K3MnS4 (P-6); r2SCAN+rVV10; calculated smallest direct gap: 1.10 eV
TlGdS₂ (R-3m, no. 166); r2SCAN+rVV10; calculated smallest direct gap: 1.86 eV
Cu₂Mn₂GeS₅ (C2, no. 5); r²SCAN; calculated smallest direct gap: 1.26 eV
Li₂ZnCl₄ (I-42m, no. 121); HSE; calculated smallest direct gap: 6.41 eV
vacancy-ordered double perovskite Cs₂PtI₆; HSE; calculated smallest direct gap: 1.12 eV [observed: optical gap = 1.3 eV (powder, UV-vis-NIR with integrating sphere)]
Na₂TlAg₃S₃ (P2₁/m, no. 11); HSE; calculated smallest direct gap: 2.02 eV
CaZnSbF (P4/nmm); HSE; calculated smallest direct gap: 0.98 eV
HfGeF₆ (Fm-3m, no. 225); r2SCAN0; calculated smallest direct gap: 7.28 eV; volumetric mass density: 4.00 g/cm³; signed distance to the hull of all other phases (positive above): 140 meV per atom